DFT results

As2SSe2 (P-1, triclinic) | rVV10 | cell parameter a: 3.526 angstrom | cell parameter along the b axis: 8.774 angstrom | unit-cell parameter c: 9.429 angstrom
Zr2FePtSb2 (I-42d, tetragonal), Ru(Fe), 1 in 4 | DFT-r2SCAN | cell parameter a: 6.278 angstrom | unit-cell parameter c: 12.46 angstrom | mean dopant–neighbour distance over the 8 closest atoms: 2.711 angstrom | change in average atomic volume: 1.320 %
W2MoGe3Si3 (Fmm2, orthorhombic), Ga(Si) (next to 1 Ge, 4 Mo, 4 Si and 1 W), 1 in 12 | DFT-r2SCAN | cell parameter a: 4.619 angstrom | cell parameter along the b axis: 4.618 angstrom | unit-cell parameter c: 24.11 angstrom | mean dopant–neighbour distance over the 10 closest atoms: 2.661 angstrom | change in average atomic volume: 0.445 %
stannite Cu2CdSnSe4, Pd(Cu), 1 in 8 | DFT-r2SCAN | cell parameter a: 5.844 angstrom | unit-cell parameter c: 11.59 angstrom | mean dopant–neighbour distance over the 4 closest atoms: 2.501 angstrom | change in average atomic volume: 0.771 %
Cd7ZnS2Se6 (Pm, monoclinic), Te(S) (next to 3 Cd and 1 Zn), 1 in 4 | DFT-r2SCAN | cell parameter a: 7.424 angstrom | cell parameter along the b axis: 4.272 angstrom | unit-cell parameter c: 14.20 angstrom | mean dopant–neighbour distance over the 4 closest atoms: 2.730 angstrom | change in average atomic volume: 2.249 %
TaNiTe2 (Pmna, orthorhombic) | r2SCAN+rVV10 | cell parameter a: 7.893 angstrom | cell parameter along the b axis: 7.369 angstrom | unit-cell parameter c: 6.236 angstrom
chalcopyrite CdGeAs2 | DFT-r2SCAN | cell parameter a: 5.981 angstrom | unit-cell parameter c: 11.30 angstrom; vs measured: a = 5.943, c = 11.217 Å (chalcopyrite, 298 K)
NiTeO2 (R-3m, rhombohedral) | DFT-r2SCAN | cell parameter a: 3.146 angstrom | unit-cell parameter c: 18.49 angstrom
L21 CeCu2In, Ag(Cu), 1 in 16 | DFT-PBEsol | cell parameter a: 6.660 angstrom | mean dopant–neighbour distance over the 8 closest atoms: 2.943 angstrom | change in average atomic volume: 1.179 %
BaAgTeF (P4/nmm, tetragonal) | DFT-r2SCAN | cell parameter a: 4.546 angstrom | unit-cell parameter c: 9.707 angstrom
K2SiH6 (Fm-3m, cubic) | DFT-HSE06 | cell parameter a: 7.810 angstrom; vs measured: a = 7.843 Å (powder X-ray diffraction)
Ba2Ag2AsSb (P-6m2, hexagonal) | DFT-r2SCAN | cell parameter a: 4.755 angstrom | unit-cell parameter c: 9.154 angstrom
Ca4SeTe3 (Cmmm) | DFT-r2SCAN | cell parameter a: 8.877 angstrom | cell parameter along the b axis: 12.54 angstrom | unit-cell parameter c: 4.433 angstrom
C3NH5Br, free-standing 2D crystal | DFT-r2SCAN | cell parameter a: 5.541 angstrom | cell parameter along the b axis: 9.009 angstrom | distance between the outermost atomic planes: 3.886 angstrom
Sr2Al3Sn (R-3m, rhombohedral), Na(Sr), 1 in 8 | DFT-r2SCAN | cell parameter a: 5.779 angstrom | unit-cell parameter c: 15.21 angstrom | mean dopant–neighbour distance over the 16 closest atoms: 3.500 angstrom | change in average atomic volume: -1.136 %
MgIr4Zn2Ga (P4/mmm, tetragonal), Pb(Ga), 1 in 4 | DFT-r2SCAN | cell parameter a: 4.310 angstrom | unit-cell parameter c: 6.089 angstrom | mean dopant–neighbour distance over the 8 closest atoms: 2.697 angstrom | change in average atomic volume: 2.196 %
HfPdSi (P-62m, hexagonal) | DFT-r2SCAN | cell parameter a: 6.588 angstrom | unit-cell parameter c: 3.855 angstrom | crystal density: 10.76 g/cm3 | average distance from each atom to its closest neighbor: 2.580 angstrom | shortest interatomic distance: 2.492 angstrom
SrCa2O3 (P-3m1, trigonal), Y(Ca), 1 in 8 | DFT-r2SCAN | cell parameter a: 3.471 angstrom | unit-cell parameter c: 8.570 angstrom | mean dopant–neighbour distance over the 6 closest atoms: 2.344 angstrom | change in average atomic volume: -0.549 %
TaRh2Al (P4/mmm, tetragonal) | DFT-r2SCAN | cell parameter a: 2.885 angstrom | unit-cell parameter c: 6.920 angstrom | crystal density: 11.93 g/cm3 | average distance from each atom to its closest neighbor: 2.624 angstrom | shortest interatomic distance: 2.571 angstrom
ZrAu2Al (Fm-3m, cubic) | DFT-r2SCAN | cell parameter a: 6.610 angstrom
Sn2OFBr (P1, triclinic) | DFT-PBEsol | cell parameter a: 8.005 angstrom | cell parameter along the b axis: 8.841 angstrom | unit-cell parameter c: 8.844 angstrom
Ba4Cu3Zn (Pmm2) | DFT-PBEsol | cell parameter a: 4.504 angstrom | cell parameter along the b axis: 4.450 angstrom | unit-cell parameter c: 12.84 angstrom | crystal density: 5.196 g/cm3 | average distance from each atom to its closest neighbor: 2.895 angstrom | mean separation ⟨d⟩ between copper and its 2 closest neighbors: 2.523 angstrom
Sc2TiSnN (P4/mmm, tetragonal), P(N), 1 in 6 | DFT-r2SCAN | cell parameter a: 4.558 angstrom | unit-cell parameter c: 4.189 angstrom | mean dopant–neighbour distance over the 6 closest atoms: 2.384 angstrom | change in average atomic volume: 4.634 %
W3Mo5 (Im-3m, cubic) | DFT-r2SCAN | cell parameter a: 6.316 angstrom
Ti5GaSi2 (I4/mcm, tetragonal) | DFT-r2SCAN | cell parameter a: 6.614 angstrom | unit-cell parameter c: 11.42 angstrom
BaSnBi2, (001) thin film, about 9 Å thick (on the ordered crystal's own axes) | DFT-PBEsol | cell parameter a: 4.827 angstrom | cell parameter along the b axis: 12.32 angstrom | average distance from each atom to its closest neighbor: 3.166 angstrom | distance between the outermost atomic planes: 7.771 angstrom
Al4Zr2C5 (R-3m, rhombohedral), La(Zr), 1 in 8 | DFT-r2SCAN | cell parameter a: 3.374 angstrom | unit-cell parameter c: 41.33 angstrom | mean dopant–neighbour distance over the 6 closest atoms: 2.514 angstrom | change in average atomic volume: 2.673 %
MgInVO4 (Imma, orthorhombic) | DFT-r2SCAN | cell parameter a: 6.040 angstrom | cell parameter along the b axis: 6.206 angstrom | unit-cell parameter c: 8.806 angstrom
Sr2SnO4 (P42/ncm, tetragonal), Se(O) (site 2 of 3), 1 in 16 | DFT-r2SCAN | cell parameter a: 6.048 angstrom | unit-cell parameter c: 12.24 angstrom | mean dopant–neighbour distance over the 2 closest atoms: 2.491 angstrom | change in average atomic volume: 7.428 %
K2BaTa3O9 (P-3m1) | DFT-r2SCAN | cell parameter a: 5.692 angstrom | unit-cell parameter c: 6.977 angstrom
Hf4SnC2As (P-6m2, hexagonal) | DFT-r2SCAN | cell parameter a: 3.381 angstrom | unit-cell parameter c: 13.36 angstrom
Sc3GeS2 (P-3m1), Ta substituting for Sc (next to 6 S), 8.33% Ta | DFT-r2SCAN | cell parameter a: 3.735 angstrom | unit-cell parameter c: 9.286 angstrom | change in average atomic volume: -1.175 %